[SevenNet-0 (machine-learned potential)] ZrHf2SiO8 [P-42m, No. 111]: E_form = -3.29 eV atom⁻¹
[DFT (r2SCAN)] L12 TiCo3 [Pm-3m], +0.75% uniaxial strain along [111] (remark: doubtful): mean atomic volume = 11.6 Å³ per atom; vs observed: unstrained TiCo3 (Pm-3m): volume = 11.80 Å³/atom (diffraction)
[DFT (r2SCAN)] Ga3In3NSb5 [Pmm2, No. 25]: E_form = 0.17 eV atom⁻¹
[DD-PBE0+SOC] C2H6IN [Pbca, No. 61]: calculated bandgap = 4.94 eV
[DFT (LDA)] TlSrBa2O [P4/mmm, No. 123]: elastic tensor component C33 = 80.96 GPa, elastic tensor component C44 = 27.60 GPa, Poisson's ratio νH in the Hill approximation = 0.265, polycrystalline P-wave velocity = 3.409 km/s, polycrystalline transverse sound velocity = 1.928 km/s, Debye temperature (elastic) = 207.5 K
[N12] SbAl2B2As5 [R3m, No. 160]: E_form = 0.16 eV atom⁻¹
[DFT (r2SCAN)] Re7V [P4/mmm, No. 123], at the lattice parameters of VW7: average DOS within approximately ±0.2 eV of the Fermi level = 0.866 states/eV per atom, G_VRH = 119.7 GPa, Young's modulus E in the Hill approximation = 312.6 GPa, elastic tensor component C11 = 436.2 GPa, elastic tensor component C12 = 151.7 GPa, elastic tensor component C13 = 213.2 GPa
[hybrid DFT (HSE06)] Ge2Bi2Se5, ultrathin sheet: calculated bandgap = 1.08 eV
[MS2] rhombohedral BiAlO3 [R3c], +2.4% uniaxial strain along [11-20], other dimensions held: me* = 0.37 m_0
[HSE12s] Mg3BN3 (magnesium boron nitride) [P4/mmm, No. 123], under biaxial strain of +2% in the (001) plane: photon energy at which the absorption coefficient reaches 10 μm⁻¹ = 4.688 eV, reflectance R at λ = 589 nm = 11.91 %, real part of the complex refractive index at 589 nm = 2.053, extinction coefficient at 589 nm = 0.030, real part of the complex refractive index at 193 nm = 2.291, extinction coefficient at 193 nm = 0.459
[rev-vdW-DF2] HfZr2TiTe8 [P2/m], at 8 GPa: average DOS within approximately ±0.4 eV of the Fermi level = 0.373 states/eV per atom
[rev-vdW-DF2] Ge3C2 [I-4m2, No. 119]: mean atomic volume = 15.3 Å³ per atom
[DSH] MnBeS2 [I-42d, No. 122], external pressure of 4.5 GPa: net spin moment = 0.00 μB/atom
[PBEsol+SOC] MnGe2 [I4/mmm]: calculated bandgap = 0.00 eV
[HSE06+D3] C5H3I2N [Fmm2, No. 42], external pressure of 3 GPa: mean atomic volume = 13.9 Å³ per atom; vs observed: C5H3I2N (Fmm2) at ambient pressure: volume = 16.30 Å³/atom (148 K, diffraction)
[DFT (r2SCAN)] In2Sc2YN5 [R3m, No. 160], uniaxial strain ∥ [0001]: +1.5%: mean transverse normal strain = -0.283 %
[DFT (r2SCAN)] LaMnTiSi2 [I-4m2], on the lattice of LaMnTiGe2 (remark: doubtful): calculated bandgap = 0.00 eV
[DFT (r2SCAN)] Fe4CoPd2Ni [I4/mmm], +2.4% biaxial strain in the (001) plane: net spin moment = 1.94 μB/atom
[hybrid DFT (HSE06)] PbSrCu2Lu2S6 [Amm2, No. 38], uniaxial strain ∥ [100]: +1.5% (remark: doubtful): me* = 0.60 m_0
[PET-OMat-S (machine-learned potential)] CoTiGe [Pnma, No. 62]: lowest optical-branch frequency at the BZ center (negative for an imaginary mode) = 90.29 1/cm
[DFT (PBEsol)] VOCl (vanadium(III) oxide chloride), ultrathin sheet, isotropic in-plane strain of +2.4%: average DOS within approximately ±0.2 eV of the Fermi level = 0.775 states/eV per atom, spin polarisation near the Fermi level = 99.74 %, largest local magnetic moment (spin contribution) = 1.803 μ_B, E_strained − E_unstrained = 11.20 meV/atom, avg. in-plane σ2D (tension > 0) = 3.664 N/m
[hybrid DFT (HSE06)] Hf2CoNiSi2Ge2 [Pm], Pm order with 50% unlike pairs: average DOS within approximately ±0.4 eV of the Fermi level = 0.280 states/eV per atom
[DFT (PBEsol)] Ga2Mn2Y2B [C2/m, No. 12], under biaxial strain of -0.5% in the (100) plane: average DOS within approximately ±0.2 eV of the Fermi level = 0.594 states/eV per atom, E_strained − E_unstrained = 0.536 meV/atom, average in-plane stress (tensile positive) = -1.084 GPa
[AM05] Cd2SnS3 [Immm]: average DOS within approximately ±0.4 eV of the Fermi level = 0.118 states/eV per atom
[vdW-DF2] alpha-molybdenum ditelluride, shear strain of +6.75% between the [1-100] and [0001] directions: calculated Eg^dir = 0.747 eV; vs observed: unstrained MoTe2 (P63/mmc): smallest direct gap = 1.03 eV (room-temperature photoluminescence)
[rVV10] C18H24N2O4 [P-1, No. 2]: hole effective mass (harmonic mean over directions) = 1.480 m_0
[SevenNet-0 (machine-learned potential)] MoNi2 [P6_3/mmc, No. 194] (remark: without LO-TO splitting): highest optical phonon frequency at Γ = 402 1/cm
[DFT (PBEsol)] PbAu3La4 [Pmm2, No. 25]: E_form = -0.70 eV atom⁻¹
[DFT (PBEsol)] Pb3SeTe2 [I4/mmm, No. 139]: E_form = -0.41 eV atom⁻¹
[rSCAN] Ga2TeSe, ultrathin sheet: calculated bandgap = 1.70 eV
[PBE0@PBE] ilmenite-type ZnSnO3 [R-3], +0.5% uniaxial strain along [0001]: calculated bandgap = 4.03 eV; vs observed: unstrained ZnSnO3 (R-3): band gap = 3.7 eV (powder, optical absorption)
[DFT (r2SCAN)] ZnRuMnMo [F-43m, No. 216], at the lattice parameters of MoMnFeZn: net spin moment = 0.79 μB/atom